Calculated properties

r2SCAN+SOC predicts that Pb5Zr3Ti2O15 [Cmm2] has a r2SCAN+SOC band gap of 2.52 eV.
r2SCAN+SOC predicts that Bi2ScO4I [P4/mmm] has a r2SCAN+SOC band gap of 1.47 eV.
r2SCAN+SOC gives orthorhombic Ca3C3Se [Cmmm] a r2SCAN+SOC band gap of 0.55 eV.
r2SCAN+SOC predicts that monoclinic Li2CsICl2 [P21/m] has a r2SCAN+SOC band gap of 5.36 eV.
r2SCAN+SOC predicts that Mo2TeSe3 [P3m1] has a r2SCAN+SOC band gap of 0.74 eV. Experimentally, Mo2TeSe3 (alloy, P63/mmc) has an optical gap of 1.42 eV (1 layer, photoluminescence peak).
r2SCAN+SOC gives tetragonal RaBrF [P4/nmm] a r2SCAN+SOC band gap of 5.42 eV.
r2SCAN+SOC predicts that rhombohedral AgLi2SbBr6 [R3] has a r2SCAN+SOC band gap of 2.53 eV.
r2SCAN+SOC gives LiC2O2 [C2/m] a r2SCAN+SOC band gap of 2.57 eV.
r2SCAN+SOC gives rhombohedral copper lead phosphide (Cu4PbP10) [R3m] a r2SCAN+SOC band gap of 0.54 eV.
r2SCAN+SOC gives trigonal cesium thallium cerium bromide (CsTlCeBr6) [P-31c] a r2SCAN+SOC band gap of 1.11 eV.
r2SCAN+SOC predicts that orthorhombic Rb2ZnN12 [Pca21] has a r2SCAN+SOC band gap of 4.30 eV.
r2SCAN+SOC gives triclinic AuCsI4O12 [P-1] a r2SCAN+SOC band gap of 2.38 eV. Experiment gives AuCsI4O12 (C2) a band gap of 2.6 eV.